DFT results

compound; symmetry; system; experimental value; method; remark; result
Zr-Pt-Pb-Sn compound Zr2Pt2PbSn; #160; -; -; DFT (r2SCAN); doubtful; static dielectric constant ε_0 20.9
Ti2AuC; R-3m; -; -; r²SCAN+SOC; -; formation energy per atom -0.78 eV atom⁻¹
Y-Zn-Ni compound YZn3Ni2; #65; -; -; hybrid DFT (HSE06); -; calculated E_g 0.00 eV
BaCuO4 (barium copper oxide); #2; -; -; hybrid DFT (HSE06); -; "lattice constant a 4.726 Å; unit cell dimension b 6.211 Å; D_calc 5.055 g cm⁻³; mean nearest-neighbour distance 1.754 Å; mean interatomic distance between copper and its 4 nearest neighbouring atoms 1.833 Å"
RhGeO4; #65; -; -; DFT (r2SCAN); -; formation energy per atom -1.31 eV atom⁻¹
α-quartz SiO2; -; uniaxially strained by +0.5% along [0001]; unstrained SiO2 (quartz, P3121): band gap = 9.0 eV (approximate); DFT (r2SCAN); -; calculated E_g 6.59 eV
Sr2IrRhN2 (strontium iridium rhodium nitride); #47; -; -; MACE-MPA-0 (machine-learned potential); -; formation energy per atom -0.47 eV atom⁻¹
Pd2Si3; P63/mmc; -; -; DFT (PBEsol); -; bulk modulus B 153 GPa
Ba-Sr-Pt-Ga compound BaSrPt2Ga2; #164; -; -; hybrid DFT (HSE06); -; atomic volume 25.7 Å³ per atom
rhombohedral KNbO3; #160; -2% isotropic strain within the (11-20) plane; "unstrained KNbO3 (Amm2): electronic permittivity = 4.5 (single crystal, at 1060 nm, square of refractive index at 1.06 um); unstrained KNbO3 (amorphous): refractive index = 2.119 (barrier layer amorphised by He ion implantation, waveguide mode profiling)"; DFT (PBEsol); -; "lowest zone-center optical phonon frequency (negative if imaginary) 94.97 cm-1; orientationally averaged electronic relative permittivity ε_r,∞ 5.701; static refractive index n(0) averaged over directions 2.388"
La2Zn2AsSbO2; #99; +0.8% isotropic strain within the (001) plane; -; DFT (PBEsol); -; "energy relative to the unstrained structure 1.167 meV atom⁻¹; mean biaxial stress (tension positive) 1.174 GPa"
SnZrSe4 (tin zirconium selenide); #82; -; -; mBJ; -; electron band mass 0.73 m_0
BaSnN2 (barium tin nitride); #122; -; -; DFT (PBEsol); -; electron band mass 0.28 m_0
ScPt6Cu; P4/mmm; -; -; PET-OMat-S (machine-learned potential); -; "arithmetic mean of the Voigt and Reuss shear moduli 73.29 GPa; Hill Young's modulus E_H 196.2 GPa; elastic stiffness constant C11 264.1 GPa; elastic stiffness constant C12 168.9 GPa; elastic stiffness constant C13 172.3 GPa; elastic stiffness constant C33 268.2 GPa"
Hg4SSe2Te; #25; -; -; DFT (PBEsol); -; lowest zone-center optical phonon frequency (negative if imaginary) 14.70 cm-1
Ti-Ir-Al compound TiIrAl3; #156; -; -; hybrid DFT (HSE06); -; formation energy per atom -0.59 eV atom⁻¹
Li2GeO3; #9; -; -; DFT (PBEsol); -; Debye characteristic temperature from elastic data 497.9 K
Ba2SrAs2O8; #166; -; -; WC; -; calculated E_g 4.33 eV
Ca3PbS4; P4/mmm; -; -; DFT (PBEsol); doubtful; static dielectric constant ε_0 21.0
δ-Cr; -; -; Cr (Im-3m): volume = 11.99 Å³/atom (diffraction); DFT (PBEsol); -; atomic volume 11.3 Å³ per atom
Ti-Ru compound TiRu7; #187; -; -; SevenNet-0 (machine-learned potential); without LO-TO splitting; highest Γ-point phonon frequency 235 cm-1
ordered VSe1.5Te0.5; #187; lattice parameters set to Mo2Se3Te values; -; PBEsol+DMFT; -; "maximum long-time d-shell magnetic moment in the paramagnetic phase 0.890 μ_B; highest instantaneous on-site magnetic moment of the d electrons 2.073 μ_B; effective mass enhancement 1.740"
Ni-Ag compound Ni5Ag; #123; -; -; PBEsol+SOC; -; net magnetic moment μ 0.47 μB per atom
Pb2Cd3S3Te2; R3m; -; -; DFT (r2SCAN); doubtful: the gap is so narrow that the bands may be inverted; electron band mass 0.31 m_0
ordered MgAl2.5In0.5; #21; -; -; TM; -; atomic volume 18.0 Å³ per atom
InGa5NPAs4; Pmm2; -; -; DFT (PBEsol); -; bulk modulus B 79 GPa
CuAgHgSnS4; #82; -; -; DFT (PBEsol); -; calculated E_g 0.00 eV
Hg3S2Se; P63mc; -; -; PET-MAD-S 1.6 (machine-learned potential); -; "elastic stiffness constant C44 11.66 GPa; Poisson's ratio ν_H in the Hill approximation 0.377; longitudinal sound speed in the polycrystalline material 3.034 km/s; isotropic aggregate V_S 1.350 km/s; Debye characteristic temperature from elastic data 150.5 K"
CuAg2Ni3O6 (copper silver nickel oxide); #12; -; -; DFT (PBEsol); -; "average DOS within approximately ±0.4 eV of the Fermi level 0.471 states/eV per atom; spin polarization near E_F 39.63 %; frequency of the highest optical mode at Γ in the computed cell 533.7 cm-1; largest on-site spin moment 0.874 μ_B"
KRb3SeSO6; #156; -; -; DFT (PBEsol); doubtful; electron band mass 2.43 m_0
scheelite CaWO4; -; uniaxially strained by +1% along [001]; unstrained CaWO4 (I41/a): volume = 13.03 Å³/atom (diffraction); DFT (r2SCAN); -; atomic volume 13.1 Å³ per atom
Co2B; C2/m; -; -; DFT (r2SCAN); -; lowest zone-center optical phonon frequency (negative if imaginary) 183.8 cm-1